Computed values

1. AlCoAg (R3m, rhombohedral): EAM (force field) (remark: doubtful: it relaxed to a cell whose proportions differ from the given one's by over 8%) Voigt–Reuss–Hill shear modulus 41.74 GPa, modulus of elasticity (Hill average) 112.8 GPa, elastic constant C$_{11}$ 198.5 GPa, elastic constant C$_{12}$ 110.3 GPa, elastic constant C$_{13}$ 86.29 GPa, elastic constant C$_{33}$ 178.2 GPa
2. Al$_3$YO$_6$ (R3, rhombohedral): SevenNet-l3i5+D3(BJ) (machine-learned potential) Voigt–Reuss–Hill shear modulus 99.79 GPa, modulus of elasticity (Hill average) 254.6 GPa, elastic constant C$_{11}$ 361.7 GPa, elastic constant C$_{12}$ 155.2 GPa, elastic constant C$_{13}$ 99.40 GPa, elastic constant C$_{33}$ 293.5 GPa
3. cubic perovskite IrBaO$_3$: CHGNet 0.3.0 (machine-learned potential) Voigt–Reuss–Hill shear modulus 37.08 GPa, modulus of elasticity (Hill average) 103.7 GPa, elastic constant C$_{11}$ 204.1 GPa, elastic constant C$_{12}$ 152.5 GPa, elastic constant C$_{44}$ 47.26 GPa, ν$_H$ 0.398
4. GaTlCu$_2$S$_4$ (I$\bar{4}$, tetragonal): SevenNet-l3i5 (machine-learned potential) Voigt–Reuss–Hill shear modulus 21.40 GPa, modulus of elasticity (Hill average) 58.03 GPa, elastic constant C$_{11}$ 84.01 GPa, elastic constant C$_{12}$ 56.50 GPa, elastic constant C$_{13}$ 58.87 GPa, elastic constant C$_{33}$ 87.59 GPa
5. Bi$_2$Sn$_2$Ni$_3$ (Cm, monoclinic): PET-OMat-S (machine-learned potential) Voigt–Reuss–Hill shear modulus 32.69 GPa, modulus of elasticity (Hill average) 86.90 GPa, ν$_H$ 0.329, polycrystalline longitudinal sound velocity 3.586 km s⁻¹, isotropic aggregate V$_S$ 1.809 km s⁻¹, Debye temperature from elastic constants 223.4 K
6. Zn$_4$STe$_3$ (Pmm2, orthorhombic): Stillinger-Weber (force field) Voigt–Reuss–Hill shear modulus 27.87 GPa, modulus of elasticity (Hill average) 74.19 GPa, ν$_H$ 0.331, polycrystalline longitudinal sound velocity 4.531 km s⁻¹, isotropic aggregate V$_S$ 2.278 km s⁻¹, Debye temperature from elastic constants 256.3 K
7. perovskite MgKF$_3$ (Pm$\bar{3}$m, cubic): GGA-PBEsol Voigt–Reuss–Hill shear modulus 47.02 GPa, modulus of elasticity (Hill average) 116.2 GPa, elastic constant C$_{11}$ 140.5 GPa, elastic constant C$_{12}$ 39.60 GPa, elastic constant C$_{44}$ 44.85 GPa; vs measured: shear modulus = 48.8 GPa, C11 = 138 GPa, C12 = 44.1 GPa (298 K, ultrasonic pulse superposition), C44 = 50 GPa (298 K, ultrasonic pulse superposition)
8. Ga$_3$NAs$_2$ (I$\bar{4}$m2, tetragonal): PET-OMat-S (machine-learned potential) Voigt–Reuss–Hill shear modulus 48.32 GPa, modulus of elasticity (Hill average) 120.3 GPa, elastic constant C$_{11}$ 160.7 GPa, elastic constant C$_{12}$ 26.31 GPa, elastic constant C$_{13}$ 53.78 GPa, elastic constant C$_{33}$ 118.0 GPa
9. Co$_7$Fe$_3$Mn$_2$ (Fmmm, orthorhombic): PET-OMat-S (machine-learned potential) Voigt–Reuss–Hill shear modulus 111.7 GPa, modulus of elasticity (Hill average) 212.6 GPa, ν$_H$ -0.048, polycrystalline longitudinal sound velocity 4.848 km s⁻¹, isotropic aggregate V$_S$ 3.506 km s⁻¹, Debye temperature from elastic constants 514.9 K
10. Sc2GaAlO6 (R3), on the lattice of Sc2InAlO6: r²SCAN Voigt–Reuss–Hill shear modulus 66.26 GPa, modulus of elasticity (Hill average) 169.1 GPa, elastic constant C$_{11}$ 276.3 GPa, elastic constant C$_{12}$ 115.7 GPa, elastic constant C$_{13}$ 43.87 GPa
11. CuTa (P$\bar{6}$m2, hexagonal): MACE-MPA-0 (machine-learned potential) Voigt–Reuss–Hill shear modulus 17.19 GPa, modulus of elasticity (Hill average) 49.47 GPa, elastic constant C$_{11}$ 177.9 GPa, elastic constant C$_{12}$ 172.2 GPa, elastic constant C$_{13}$ 71.39 GPa, elastic constant C$_{33}$ 234.4 GPa
12. Ga$_4$SbAs$_3$ (P$\bar{4}$3m, cubic): PBE+D3 (remark: doubtful: the k-mesh, or the interpolation on it, may be too coarse) Voigt–Reuss–Hill shear modulus 28.32 GPa, modulus of elasticity (Hill average) 72.82 GPa, elastic constant C$_{11}$ 78.60 GPa, elastic constant C$_{12}$ 45.65 GPa, elastic constant C$_{44}$ 40.70 GPa, ν$_H$ 0.286
13. Al$_5$P$_2$As$_2$Sb (I$\bar{4}$m2, tetragonal): GGA-PBEsol Voigt–Reuss–Hill shear modulus 38.70 GPa, modulus of elasticity (Hill average) 98.66 GPa, elastic constant C$_{11}$ 133.6 GPa, elastic constant C$_{12}$ 31.09 GPa, elastic constant C$_{13}$ 55.21 GPa
14. B2 TiZn (Pm-3m), started as CsCl type: GGA-PBE Voigt–Reuss–Hill shear modulus 47.91 GPa, modulus of elasticity (Hill average) 126.0 GPa, elastic constant C$_{11}$ 133.3 GPa, elastic constant C$_{12}$ 103.1 GPa, elastic constant C$_{44}$ 98.52 GPa, ν$_H$ 0.315
15. InSb-I: PET-OMAD-S (machine-learned potential) Voigt–Reuss–Hill shear modulus 23.43 GPa, modulus of elasticity (Hill average) 60.56 GPa, elastic constant C$_{11}$ 69.50 GPa, elastic constant C$_{12}$ 38.18 GPa, elastic constant C$_{44}$ 30.70 GPa, ν$_H$ 0.292; vs measured: shear modulus = 22.1 GPa (isotropic average of measured elastic constants), Young's modulus = 61.9 GPa (zincblende, isotropic polycrystal average), C11 = 67.2 GPa (single crystal, 298 K, adiabatic), C12 = 36.7 GPa (ZnS type, single crystal, adiabatic), C44 = 30.2 GPa (cubic, single crystal, 298 K), Poisson's ratio = 0.27 (sphalerite)
16. Ta4Ti2N3 (C2/m): MACE-MPA-0 (machine-learned potential) Voigt–Reuss–Hill shear modulus 109.9 GPa, modulus of elasticity (Hill average) 291.1 GPa, ν$_H$ 0.324, polycrystalline longitudinal sound velocity 5.903 km s⁻¹, isotropic aggregate V$_S$ 3.013 km s⁻¹, Debye temperature from elastic constants 426.1 K
17. wurtzite AlSb: r²SCAN Voigt–Reuss–Hill shear modulus 31.78 GPa, modulus of elasticity (Hill average) 80.10 GPa, elastic constant C$_{11}$ 102.4 GPa, elastic constant C$_{12}$ 37.24 GPa, elastic constant C$_{13}$ 25.81 GPa; vs measured: AlSb (F-43m): shear modulus = 33 GPa (polycrystal, 298 K); AlSb (zincblende, F-43m): Young's modulus = 79.4 GPa (isotropic polycrystal average)
18. Hg$_2$Cd$_2$STe$_3$ (Pm, monoclinic): PET-OMAD-S+D3(BJ) (machine-learned potential) Voigt–Reuss–Hill shear modulus 11.80 GPa, modulus of elasticity (Hill average) 32.76 GPa, ν$_H$ 0.388, polycrystalline longitudinal sound velocity 3.027 km s⁻¹, isotropic aggregate V$_S$ 1.296 km s⁻¹, Debye temperature from elastic constants 139.2 K
19. SnGe2SiO8 (C2): MACE-MPA-0 (machine-learned potential) Voigt–Reuss–Hill shear modulus 22.22 GPa, modulus of elasticity (Hill average) 45.80 GPa
20. spinel-type Al$_2$HgSe$_4$: PET-OMAD-S (machine-learned potential) Voigt–Reuss–Hill shear modulus 30.21 GPa, modulus of elasticity (Hill average) 79.05 GPa, elastic constant C$_{11}$ 85.52 GPa, elastic constant C$_{12}$ 60.26 GPa, elastic constant C$_{44}$ 53.45 GPa, ν$_H$ 0.308
21. CdHgCo$_2$ (Fm$\bar{3}$m, cubic): MACE-MPA-0 (machine-learned potential) (remark: not the ground state) Voigt–Reuss–Hill shear modulus 32.23 GPa, modulus of elasticity (Hill average) 88.09 GPa, ν$_H$ 0.367
22. In8Te2Se3S3 (P3m1): PET-OMat-S+D3(BJ) (machine-learned potential) Voigt–Reuss–Hill shear modulus 14.98 GPa, modulus of elasticity (Hill average) 38.27 GPa, elastic constant C$_{11}$ 62.11 GPa, elastic constant C$_{12}$ 23.29 GPa, elastic constant C$_{13}$ 14.67 GPa, elastic constant C$_{33}$ 38.57 GPa
23. CoHgBa$_2$O$_4$ (P4/mmm, tetragonal): PET-OMat-S (machine-learned potential) Voigt–Reuss–Hill shear modulus 21.19 GPa, modulus of elasticity (Hill average) 56.48 GPa, elastic constant C$_{11}$ 102.2 GPa, elastic constant C$_{12}$ 38.37 GPa, elastic constant C$_{13}$ 35.93 GPa, elastic constant C$_{33}$ 84.29 GPa
24. 4H-ZnS, relaxed from P63mc polymorph 1: Stillinger-Weber (force field) Voigt–Reuss–Hill shear modulus 22.20 GPa, modulus of elasticity (Hill average) 60.94 GPa, elastic constant C$_{11}$ 110.9 GPa, elastic constant C$_{12}$ 65.03 GPa, elastic constant C$_{13}$ 63.13 GPa, elastic constant C$_{33}$ 111.4 GPa; vs measured: ZnS (cubic, F-43m): shear modulus = 33 GPa (polycrystal, 293 K, isotropic average from single-crystal data); ZnS (phase not stated): Young's modulus = 74.5 GPa